Calculations on AuSrSi3 in I4mm with r2SCAN+rVV10 yield a unit cell dimension a of 4.406 Å and a c of 9.901 Å. When it is measured, a = 4.409, c = 9.947 Å.

With r2SCAN, we obtain for NiLuSi3 in Cmmm a unit cell dimension a of 3.878 Å, a length of lattice vector b of 20.747 Å and a c of 3.883 Å.